Calculated properties

DFT (PBE) predicts that the Pt-Li-Zn compound Pt2LiZn (space group P4/mmm, No. 123) has a bulk modulus of 137 GPa. MACE-MPA-0 (machine-learned potential) predicts that the Ti-Co-Pt-Ru compound TiCoPtRu (space group Pmmm, No. 47) has a bulk modulus of 221 GPa. PET-OMAD-S (machine-learned potential) gives Zn3MoN4 (space group P21) a bulk modulus of 122 GPa. PBE+D3 predicts that ordered AlTe0.5Se0.5 (space group R3m, No. 160) has a bulk modulus of 29 GPa. DFT (r2SCAN) predicts that Zr (space group Fm-3m) has a bulk modulus of 90 GPa. Experimentally, Zr (P63/mmc) has a bulk modulus of 89.2 GPa. Stillinger-Weber (force field) gives ordered Cd0.5Zn0.5S0.75Se0.25 (space group Pmm2, No. 25) a bulk modulus of 70 GPa. PBE+D3(BJ) gives the platinum sulfide PtS2 (space group P-3m1, No. 164) a bulk modulus of 63 GPa. PET-OMat-S (machine-learned potential) gives the Ni-Hg-Zn compound NiHgZn2 (space group P4/mmm, No. 123) a bulk modulus of 58 GPa. PBE+rVV10L predicts that Cu has a bulk modulus of 147 GPa. Measurements on Cu (Fm-3m) find a bulk modulus of 140 GPa (fcc). PET-OMat-S (machine-learned potential) predicts that Co6Mn (space group P-3m1) has a bulk modulus of 90 GPa. DFT (PBEsol) predicts that B1 HfN has a bulk modulus of 292 GPa. In experiments on it, the bulk modulus is 260 GPa. MACE-MPA-0 (machine-learned potential) predicts that Hf2CoPtSi4 (space group Pm) (remark: doubtful: it relaxed to a cell whose proportions differ from the given one's by over 8%) has a bulk modulus of 131 GPa. PET-OMAD-S (machine-learned potential) gives marcasite FeS2 a bulk modulus of 163 GPa. In experiments on it, the bulk modulus is 146.5 GPa (powder, high-pressure X-ray diffraction). MACE-MPA-0 (machine-learned potential) gives the nickel cobalt indium antimonide Ni2CoInSb (space group P3m1, No. 156) a bulk modulus of 118 GPa. rigid-ion Morse (force field) gives the strontium zirconium tin oxide Sr3Zr2SnO9 (space group P4/mmm, No. 123) a bulk modulus of 173 GPa. MACE-MPA-0 (machine-learned potential) predicts that the Sr-In-Sn compound SrInSn (space group Pnma, No. 62) has a bulk modulus of 33 GPa. DFT (PBEsol) predicts that ordered Ga0.75Al0.25As0.5Sb0.5 (space group Cm, No. 8) has a bulk modulus of 60 GPa. MACE-MPA-0 (machine-learned potential) gives Nd2Li3Ag (space group R-3m) a bulk modulus of 29 GPa. rVV10 gives the rhenium lithium chloride ReLi2Cl6 (space group R-3, No. 148) (remark: not the ground state) a bulk modulus of 25 GPa. SevenNet-0 (machine-learned potential) gives Ba2OBr2 (space group Cmmm, No. 65) a bulk modulus of 31 GPa. DFT (PBE) predicts that L12 PtPd3 has a bulk modulus of 189 GPa. DFT (PBEsol) gives the vanadium tantalum carbide VTaC2 (space group P-6m2, No. 187) a bulk modulus of 323 GPa. SevenNet-0 (machine-learned potential) predicts that ordered In1.5Al0.5AuSb3 (space group C222, No. 21) has a bulk modulus of 46 GPa. DFT (PBEsol) gives ordered Cd0.5Zn0.5Sc2O4 (space group F-43m, No. 216) a bulk modulus of 157 GPa. DFT (r2SCAN) predicts that the yttrium scandium gallium nitride YSc2GaN4 (space group R-3m, No. 166) has a bulk modulus of 200 GPa. AM05 predicts that the Ca-In compound Ca3In2 (space group P4/mbm, No. 127) has a bulk modulus of 32 GPa. PET-MAD-S 1.6 (machine-learned potential) gives cubic WO3 (fixed ReO3 cell) a bulk modulus of 273 GPa. Experimentally, unstrained WO3 (P21/c) has a bulk modulus of 27 GPa. MACE-MPA-0 (machine-learned potential) predicts that the sodium bismuth oxide NaBiO2 (space group R-3m, No. 166) has a bulk modulus of 61 GPa. PET-OMat-S (machine-learned potential) gives MnFeNi6 (space group Fm-3m) a bulk modulus of 185 GPa. PET-OMat-S+D3(BJ) (machine-learned potential) gives ordered Al0.25In0.75As0.25Sb0.75 (space group R3m, No. 160) a bulk modulus of 48 GPa. PET-MAD-S 1.6 (machine-learned potential) gives the Ca-Al compound Ca3Al (space group Fm-3m, No. 225) a bulk modulus of 29 GPa. PET-OMAD-S (machine-learned potential) predicts that the yttrium thallium zinc phosphide Y3TlZnP4 (space group P-43m, No. 215) has a bulk modulus of 43 GPa.